Q: What does HSE06 hybrid DFT give for V2Zn2C (R-3m) (remark: without LO-TO splitting)?
A: The top zone-centre optical mode is 729 cm-1.

Task: estimate the PET-OMat-S (machine-learned potential) result for B19 AuTi (Pmma, #51) (biaxially strained by +1.5% in the (001) plane) (remark: without LO-TO splitting).
Answer: top zone-centre optical mode 192 cm-1

Task: estimate the r2SCAN meta-GGA result for BaCdAg2Zn (F222) (remark: without LO-TO splitting).
Answer: top zone-centre optical mode 139 cm-1

Task: estimate the optB88-vdW result for antiperovskite SnCa3O (Pm-3m, #221) (biaxially strained by +1.5% in the (111) plane) (remark: without LO-TO splitting).
Answer: top zone-centre optical mode 290 cm-1

Q: What does DFT (PBEsol) give for Ta3AuZn2 (P4/mmm) (on the lattice of Ta3CuZn2) (remark: without LO-TO splitting)?
A: The top zone-centre optical mode is 262 cm-1.

Task: estimate the PET-OMAD-S (machine-learned potential) result for the magnesium scandium gallium oxide MgScGaO4 (Imma, #74) (remark: without LO-TO splitting).
Answer: top zone-centre optical mode 683 cm-1

Task: estimate the DFT (PBEsol) result for Y2La2O4TeSe (Amm2, #38) (biaxially strained by +1% in the (001) plane) (remark: without LO-TO splitting).
Answer: top zone-centre optical mode 562 cm-1

Q: What does r2SCAN meta-GGA give for InHOSe (P21/m) (remark: without LO-TO splitting)?
A: The top zone-centre optical mode is 3526 cm-1.

Task: estimate the r2SCAN meta-GGA result for In5P2Sb3 (I-4m2, #119) (remark: without LO-TO splitting).
Answer: top zone-centre optical mode 291 cm-1

Q: What does PET-OMAD-S (machine-learned potential) give for Ga6AsP2Sb3 (C2/m, #12) (remark: without LO-TO splitting)?
A: The top zone-centre optical mode is 246 cm-1.

Task: estimate the PET-OMat-S (machine-learned potential) result for intermetallic VFeRhPt (Pmmm, #47) (remark: without LO-TO splitting).
Answer: top zone-centre optical mode 222 cm-1

Q: What does BEEF-vdW give for Ga2MgGeN4 (I-42m, #121) (-1.5% uniaxial deformation along [001], cell otherwise fixed) (remark: without LO-TO splitting)?
A: The top zone-centre optical mode is 689 cm-1.

Task: estimate the MACE-MPA-0 (machine-learned potential) result for Hf3V3C5N (P4/mmm) (remark: without LO-TO splitting).
Answer: top zone-centre optical mode 693 cm-1

Task: estimate the r2SCAN meta-GGA result for the nickel sulfide NiS2 (Pnnm, #58) (remark: without LO-TO splitting).
Answer: top zone-centre optical mode 440 cm-1
In experiments on NiS2 (Pa-3), the highest zone-centre phonon is 490 cm⁻¹ (Raman).

Q: What does PET-MAD-S 1.6+D3(BJ) (machine-learned potential) give for the rubidium tantalum fluoride RbTaF6 (Fm-3m, #225) (remark: without LO-TO splitting)?
A: The top zone-centre optical mode is 685 cm-1.

Task: estimate the r2SCAN meta-GGA result for Pb2ZnSSe2 (Imm2) (remark: without LO-TO splitting).
Answer: top zone-centre optical mode 201 cm-1